{"formula": "NiO", "sg": "P3m1", "xc": "PBEsol", "reflectivity at 589 nm [%]": 67.49, "n at 589 nm": 1.181, "extinction coefficient k at 589 nm": 3.126, "n at 193 nm": 1.508, "extinction coefficient k at 193 nm": 1.155, "measured": "NiO (Fm-3m): refractive index 2.37 (293 K)"}
{"formula": "Sr8InN4", "sg": "R-3m, rhombohedral", "xc": "PET-OMAD-S (machine-learned potential)", "minimum optical phonon frequency ω_min at the Γ point (imaginary modes negative) [cm^-1]": 39.07}
{"formula": "Nb5MoSn2", "sg": "P-4m2, tetragonal", "case": "-3% biaxial strain in the (001) plane", "xc": "WC", "density of states N(E) averaged over approximately E_F ± 0.2 eV [states/eV per atom]": 0.884}
{"formula": "ZrTiGeSi3", "sg": "C2, monoclinic", "case": "+3.6% uniaxial strain along [001]", "xc": "r²SCAN", "largest Ge–ligand distance in the first coordination shell [angstrom]": 3.449, "mean strain normal to the load axis [%]": -0.695}
{"formula": "C6H2B2Cl2O4", "sg": "P-1", "xc": "r²SCAN+D3(BJ)", "volume [Å³ per atom]": 12.8, "measured": "volume 13.04 Å³/atom (100 K, diffraction)"}
{"formula": "TeBi2", "sg": "P-3m1, trigonal", "case": "at 1 GPa", "xc": "r²SCAN+D3(BJ)", "lattice parameter a [angstrom]": 4.440, "unit-cell edge length c [angstrom]": 17.95, "mass density [g/cm³]": 8.866, "average nearest-neighbor distance [angstrom]": 3.076, "first-shell ⟨d⟩ at the Bi site [angstrom]": 3.098, "measured": "TeBi2 (P-3m1) at ambient pressure: a = 4.468 Å (powder XRD)"}
{"formula": "W2Mo5Co", "sg": "Pmmm, orthorhombic", "xc": "PBEsol+DMFT", "largest long-lived d-shell local moment in the paramagnetic state [μB]": 1.035, "largest instantaneous d-shell moment m_inst [μB]": 1.774, "ratio of the quasiparticle effective mass to the band mass": 2.007}
{"formula": "TaRhCoPt", "sg": "Pmmm, orthorhombic", "case": "+1% uniaxial strain along [001]", "xc": "r²SCAN", "volume [Å³ per atom]": 14.2}
{"formula": "CrRu2", "sg": "C2/m, monoclinic", "xc": "PBEsol", "calculated bandgap energy [eV]": 0.00}
{"formula": "VPt3", "sg": "P63/mmc, hexagonal", "xc": "MEAM (force field)", "shear modulus (VRH average) [GPa]": 92.95, "Young's modulus (Voigt–Reuss–Hill average) [GPa]": 251.4, "energy difference ΔE with respect to the Pm-3m phase [meV per atom]": 16.32, "VRH Poisson's ratio": 0.352, "longitudinal wave velocity of the polycrystalline aggregate [km/s]": 4.724, "v_t (polycrystal) [km/s]": 2.256}
{"formula": "LiYBr4", "sg": "P2/m", "case": "+1% uniaxial strain along [010]", "xc": "r²SCAN+D3(BJ)", "elastic strain energy [meV per atom]": 0.395, "uniaxial stress (tension positive) [GPa]": 0.429}
{"formula": "Mg2Ni2Al", "sg": "Immm, orthorhombic", "case": "+6.75% shear strain between [001] and [100]", "xc": "revTPSS", "density of states N(E) averaged over approximately E_F ± 0.2 eV [states/eV per atom]": 0.433}
{"formula": "Sc4Ir3RhPt4Zn4", "sg": "P-43m, cubic", "xc": "PBEsol", "density of states N(E) averaged over approximately E_F ± 0.4 eV [states/eV per atom]": 0.371}
{"formula": "Nb10Si7", "sg": "P-31m", "xc": "HSE06", "K_0 [GPa]": 207}
{"formula": "TiBi2FeO6", "sg": "R-3", "case": "-1.5% biaxial strain in the (0001) plane", "xc": "PET-OMat-S (machine-learned potential)", "elastic strain energy [meV per atom]": 4.398, "mean biaxial stress (tension positive) [GPa]": -3.601}
{"formula": "Ir4HgGa3", "sg": "P4/mmm", "xc": "PET-MAD-S 1.6 (machine-learned potential)", "K_0 [GPa]": 204}